Calculated properties

| crystal | space group | case | observed | method | remark | result |
|---|---|---|---|---|---|---|
| HfZrSe4 | P21/m, monoclinic | - | - | PBE | - | computed bandgap 0.5 eV |
| K3Cl2Br | I4/mmm, tetragonal | +3% uniaxial strain along [110], other dimensions held | - | TPSS | - | computed minimum direct energy gap 5.189 eV |
| WP | P-6m2 | - | - | PBE | - | formation energy -0.4 eV per atom |
| Fe2OS | R-3m, rhombohedral | on the lattice of Co2OS | - | SCAN | doubtful | D(E) averaged from about 0.2 eV below to about 0.2 eV above EF 0.439 states/eV per atom |
| alpha-quartz SiO2 | P3121, trigonal | -2% biaxial strain in the (0001) plane | - | MS2 | - | energy relative to the unstrained structure 3.646 meV/atom; mean in-plane stress σ∥ (positive = tensile) -1.823 GPa |
| SnGe3 | P-3m1 | -0.8% biaxial strain in the (0001) plane | - | GFN1-xTB (tight binding) | - | energy relative to the unstrained structure 1.283 meV/atom; mean in-plane stress σ∥ (positive = tensile) -0.988 GPa |
| Zn2SiO4 | I-42d | -3% biaxial strain in the (001) plane | - | SevenNet-0 (machine-learned potential) | - | energy relative to the unstrained structure 7.868 meV/atom; mean in-plane stress σ∥ (positive = tensile) -3.365 GPa |
| InBN2 | P3m1, trigonal | - | - | r2SCAN | without LO-TO splitting | maximum zone-center phonon frequency (no LO-TO splitting) 1148 cm-1 |
| Mn | Fm-3m, cubic | - | - | PBEsol | - | Fermi-level density of states 1.466 states/eV per atom; average electron speed at the Fermi level 4.123 10⁵ m/s |
| VPtSSe3 | P3m1, trigonal | +1.6% biaxial strain in the (0001) plane | - | PBE+D3(BJ) | - | a-axis lattice constant 3.613 Å; length of lattice vector c 10.36 Å; mass density 7.300 g/cm³; avg. NN distance rNN 2.484 Å; minimum first-shell coordination distance d_min of Pt 2.413 Å; distance from Pt to its farthest first-shell neighbor 2.486 Å |
| BaH2Cu3V2O10 | C2/m, monoclinic | +2% biaxial strain in the (010) plane | unstrained BaH2Cu3V2O10 (C2/m): volume = 11.64 Å³/atom (diffraction) | PBEsol | - | V/N 12 Å^3/atom |
| Cd2SeTe | P-4m2, tetragonal | +2% biaxial strain in the (001) plane | - | optB88-vdW | - | energy relative to the unstrained structure 2.703 meV/atom; mean in-plane stress σ∥ (positive = tensile) 0.655 GPa |
| Sn4S7Se | R3m, rhombohedral | -0.75% uniaxial strain along [1-100] | - | PBE | - | mean ε_trans 0.171 % |
| PdPtNi6 | Pmm2, orthorhombic | no spin | - | PBEsol | - | V/N 12 Å^3/atom |
| T-La2CuO4 | I4/mmm, tetragonal | +3.6% biaxial strain in the (110) plane | unstrained La2CuO4 (Cmce): volume = 13.58 Å³/atom (diffraction) | PET-MAD-S 1.6 (machine-learned potential) | - | V/N 14 Å^3/atom |
| ZnInGaO4 | R3m, rhombohedral | - | - | PBEsol | - | wavenumber of the lowest-lying optical phonon at the Brillouin zone centre (negative if imaginary) 86.71 cm-1 |
| CoNi3Si8 | Cmmm | +0.8% uniaxial strain along [010] | - | PBE | - | D(E) averaged from about 0.4 eV below to about 0.4 eV above EF 0.198 states/eV per atom |
| In3Ga2AlP6 | P3m1, trigonal | - | - | HSE06@PBE | - | computed minimum direct energy gap 1.428 eV |
| Ta3TiVC5 | I4mm, tetragonal | +2.25% uniaxial strain along [001] | - | PBE | - | D(E) averaged from about 0.2 eV below to about 0.2 eV above EF 0.424 states/eV per atom; energy relative to the unstrained structure 9.478 meV/atom; σ (uniaxial, tension positive) 12.15 GPa |
| SnGe | P63mc, hexagonal | +2.4% biaxial strain in the (11-20) plane, other dimensions held | - | PBE | - | avg. NN distance rNN 2.723 Å; minimum first-shell coordination distance d_min of Ge 2.723 Å; distance from Ge to its farthest first-shell neighbor 2.754 Å |
| Cs2NaBiI6 | P4/mmm, tetragonal | P4/mmm order with 33% unlike pairs | - | PBE | - | V/N 51 Å^3/atom |
| BiSbS3 | - | sheet, -0.8% biaxial strain in its plane | - | PBE | doubtful | electron affinity 5.2 eV |
| SrTaSbO6 | F-43m, cubic | - | - | PBEsol | - | a-axis lattice constant 7.876 Å; mass density 6.611 g/cm³; avg. NN distance rNN 2.058 Å |
| NaGeI3 | P21/m, monoclinic | - | - | PET-OMat-S (machine-learned potential) | - | V/N 42 Å^3/atom |
| Hf3Si3N8 | R3, rhombohedral | +1.12% shear strain between [0001] and [1-100] | - | PBEsol | - | avg. NN distance rNN 1.803 Å; minimum first-shell coordination distance d_min of Hf 1.964 Å; distance from Hf to its farthest first-shell neighbor 2.201 Å |
| Sn4SiGeP8 | Pm, monoclinic | - | - | PET-OMAD-S (machine-learned potential) | - | wavenumber of the lowest-lying optical phonon at the Brillouin zone centre (negative if imaginary) -143.1 cm-1 |
| Al3PAs2 | Imm2, orthorhombic | - | - | GFN1-xTB (tight binding) | without LO-TO splitting | maximum zone-center phonon frequency (no LO-TO splitting) 404 cm-1 |
| Si6GeSn5 | Cm, monoclinic | - | - | PET-OMat-S (machine-learned potential) | - | formation energy 0.2 eV per atom |
| K | Im-3m, cubic | - | bulk modulus = 3.2 GPa (isothermal) | PBE | - | compression modulus 4 GPa |
| WMoN2 | P3m1, trigonal | P3m1 order with 6% unlike pairs | - | PET-OMat-S (machine-learned potential) | - | V/N 10 Å^3/atom |
| Hf2GeSiO8 | Cmmm, orthorhombic | - | - | PBE | - | aggregate shear-wave velocity VS 3.997 km/s; Debye temperature from elastic constants 599.3 K |
| ZnN4H8Br2 | C2/m, monoclinic | +2% biaxial strain in the (001) plane, other dimensions held | - | PBEsol | - | effective mass of electrons 0.58 m₀ |